Computed values

According to PET-OMat-S+D3(BJ) (machine-learned potential), cubic Bi1 Hf1 K1 O6 Sr1 [F-43m] (-1.5% (111) biaxial strain) has an atomic volume of 14 Å^3/atom.

At the LAK level, hexagonal Cr1 N2 Nb1 [P-6m2] shows a total magnetic moment per atom of 0.2 μB/atom.

At the PBE level, monoclinic Al3 As4 Ga1 [Cc] shows a theoretical E_gap of 1.5 eV. In experiments on Ga0.25Al0.75As (alloy, F-43m), the band gap is 2.0 eV (300 K, indirect, Schottky barrier photoresponse).

According to r2SCAN, monoclinic Cu1 La1 S2 [P2_1/c] (at a pressure of 16 GPa) has a theoretical Eg (direct) of 1.202 eV.

According to HSE06, rhombohedral Hg1 Se1 Te1 Zn1 [R3m] (-2% (10-10) biaxial strain) has a theoretical E_gap of 0.6 eV.

At the PBEsol level, WC-type CrC shows an atomic volume of 8 Å^3/atom.

According to GW (G0W0@PBE), orthorhombic Ge1 Na2 O3 [Cmc2_1] has a theoretical Eg (direct) of 5.917 eV.

According to SevenNet-l3i5 (machine-learned potential), In2O3 [P-4m2] (remark: without LO-TO splitting) has a maximum zone-center phonon frequency (no LO-TO splitting) of 566 cm-1. In experiments on In2O3 (cubic bixbyite, Ia-3), the highest zone-centre phonon is 636.2 cm⁻¹ (single crystal, 10 K, Raman spectroscopy).

At the r2SCAN level, orthorhombic Ag2 Cu1 Pb1 [Pmn2_1] (constrained to the Ag2CuSn lattice) shows an average nearest-neighbour interatomic distance of 2.787 Å and an avg. NN distance at the Pb site (12 neighbors) of 2.923 Å.

At the LDA level, a sheet of Ge1 Hg1 Se3 (remark: doubtful) shows a work function φ of 6.1 eV.

According to PET-MAD-S 1.6 (machine-learned potential), PdAuPb4 [I422] (+2.4% biaxial strain in the (001) plane, other dimensions held) has an energy difference ΔE with respect to the unstrained lattice of 9.645 meV/atom and an average in-plane normal stress (+ tensile, − compressive) of 2.517 GPa.

According to HSE06@PBE, monoclinic Ge1 O8 Si2 Zr1 [C2/m] (at a pressure of 8 GPa) has a theoretical E_gap of 5.2 eV.